Q: What does LDA give for the (112̄0) facet of MgPbSSe (space group No. 160) (6.1 Å thick)?
A: The electron affinity is 4.15 eV.

Task: estimate the PBE result for a neutral vacant arsenic site (Va_As) (site 1 of 3) in ordered In₀.₅Ga₀.₅P₀.₂₅As₀.₇₅ (space group No. 25) (32-atom supercell, referenced to the pure elements).
Answer: formation energy 2.49 eV

Task: estimate the rev-vdW-DF2 result for a free-standing 2D crystal of PtSeTe (space group No. 156) (2-layer slab) (remark: doubtful).
Answer: WF 5.33 eV

Task: estimate the PET-OMAD-S (machine-learned potential) result for a neutral vacant sulfur site (Va_S) (site 1 of 3) in Cd₅S₃Se₃Zn (space group No. 156) (48-atom supercell, referenced to the pure elements).
Answer: formation energy 2.67 eV

Q: What does non-SCC DFTB+LJ (tight binding) give for a free-standing 2D crystal of BN (space group No. 187) (2-layer slab)?
A: The hole conductivity effective mass (directional harmonic mean) is 0.643 m0.

Task: estimate the PBE+D3(BJ) result for ordered TiW₀.₅Mo₀.₅S₄ (space group No. 25).
Answer: formation energy per atom -1.06 eV/atom

Q: What does PBEsol give for SeTe (space group No. 123)?
A: The a is 4.194 Å, the c is 2.978 Å, the crystallographic density D_x is 6.548 g cm⁻³, the mean nearest-neighbour (NN) spacing is 2.966 Å and the min. internuclear distance is 2.966 Å.

Task: estimate the PW91 result for the (110) facet of BLiO₂ (space group No. 122) (7.4 Å thick).
Answer: calculated direct band gap 5.646 eV
Experimentally, bulk BLiO2 (P21/c) has an optical gap of 7.56 eV (vacuum-UV transmission cutoff).

Q: What does PBE give for HfSnO₄ (hafnium tin oxide) (space group No. 113)?
A: The volume is 12.7 Å3/atom.

Q: What does r2SCAN give for the (112̄0) facet of ordered Cd₀.₅Zn₀.₅Te (space group No. 156) (6.6 Å thick)?
A: The electron affinity is 3.39 eV.

Q: What does r2SCAN give for C15 Co₂Zr (space group No. 227)?
A: The electronic density of states near the Fermi level (within about 0.4 eV) is 1.192 states/eV per atom.

Task: estimate the PBE result for the (001) facet of intermetallic Pd₂Ni₃ (space group No. 12) (10.9 Å thick).
Answer: electronic density of states near the Fermi level (within about 0.2 eV) 1.568 states/eV per atom, near-E_F spin polarization -78.30 % and maximum local spin moment 0.864 μB

Q: What does PBE give for the (100) surface of Fe2CoNi3 (space group C2) (4.1 Å film)?
A: The WF is 4.90 eV.

Task: estimate the r2SCAN+rVV10 result for intermetallic RhPd (space group No. 187).
Answer: electronic density of states near the Fermi level (within about 0.4 eV) 1.901 states/eV per atom

Task: estimate the PET-OMAD-S (machine-learned potential) result for the (100) facet of CHf₃N₂ (space group No. 12) (4.9 Å thick).
Answer: E_surf 3.69 J m-2

Task: estimate the r2SCAN+rVV10 result for a free-standing 2D crystal of ordered Sb₂Se₁.₅Te₁.₅ (space group No. 10) (2-layer slab).
Answer: hole conductivity effective mass (directional harmonic mean) 0.218 m0

Q: What does PBEsol give for Nb₃MoN₄ (niobium molybdenum nitride) (space group No. 25)?
A: The electronic density of states near the Fermi level (within about 0.4 eV) is 0.250 states/eV per atom.

Task: estimate the PBEsol result for a neutral S interstitial in Pt3S2Se4 (space group C2/m) (27-atom cell).
Answer: maximum atomic displacement in the host lattice 0.710 Å

Task: estimate the HSE06 result for the (110) facet of ordered Ge₀.₄Si₀.₆ (space group No. 12) (H-terminated 7.7 Å slab).
Answer: ionization energy 5.28 eV

Q: What does PBE+D3(BJ) give for the (010) facet of intermetallic Cu₂Al₃ (space group No. 12) (17.5 Å thick)?
A: The electronic density of states near the Fermi level (within about 0.2 eV) is 0.337 states/eV per atom.

Q: What does LDA give for a free-standing 2D crystal of LaYTe₆ (lanthanum yttrium telluride) (space group No. 38) (number of layers: 1)?
A: The electronic density of states near the Fermi level (within about 0.2 eV) is 0.235 states/eV per atom.

Task: estimate the vdW-DF-cx result for a neutral vacant nitrogen site (Va_N) (next to 6 Sc) in YSc₂In₂N₅ (yttrium scandium indium nitride) (space group No. 160) (30-atom supercell, referenced to the pure elements) (remark: doubtful: it includes the strain energy of another functional's geometry).
Answer: formation energy 4.33 eV

Q: What does PET-MAD-S 1.6 (machine-learned potential) give for a neutral vacant copper site (Va_Cu) (next to 8 Al and 6 Cu) in intermetallic IrCu₅Al₆ (space group No. 47) (24-atom supercell, referenced to the pure elements)?
A: The formation energy is 0.21 eV.

Q: What does PBEsol give for the (112̄0) facet of Br₂PRbTi (space group No. 187) (6.3 Å thick)?
A: The E_surf is 0.15 J m-2.

Q: What does r2SCAN give for a free-standing 2D crystal of Mo₂S₃Se₃W?
A: The calculated bandgap energy is 1.76 eV.

Q: What does PBEsol+D3(BJ) give for neutral antisite cadmium on the selenium sublattice (Cd_Se) (site 1 of 2) in ordered CdS₀.₆Se₀.₄ (space group No. 8) (30-atom supercell)?
A: The calculated max. energy gap near E_F is 0.846 eV and the calculated E_LUMO − E_HOMO is 0.000 eV.

Task: estimate the PBEsol result for HfTiVN₃ (hafnium titanium vanadium nitride) (space group No. 156).
Answer: a 3.039 Å and c 7.301 Å

Task: estimate the RPBE result for zincite (OZn).
Answer: calculated max. energy gap near E_F 1.178 eV and calculated E_LUMO − E_HOMO 1.178 eV
As measured, it has a band gap of 3.34 eV.

Q: What does PBE+D3(BJ) give for the (11-20) surface of GaAlN2 (space group P3m1) (6.3 Å film)?
A: The ionization energy is 5.85 eV.

Task: estimate the LDA result for the (110) surface of zinc-blende CdTe (space group F-43m) (9.1 Å film).
Answer: E_surf 0.35 J m-2

Q: What does PBEsol give for a neutral vacant nitrogen site (Va_N) in Ge₃N₄ (space group No. 220) (28-atom supercell) (remark: doubtful)?
A: The total spin moment per cell is 0.925 μB.

Task: estimate the r2SCAN result for α-MoB2 (space group P6/mmm).
Answer: a 3.017 Å, c 3.324 Å, crystallographic density D_x 7.451 g cm⁻³, mean nearest-neighbour (NN) spacing 1.964 Å and min. internuclear distance 1.742 Å
Experimentally, it has a = 3.06 Å (hexagonal) and a density of 7780 kg/m³ (AlB2 type).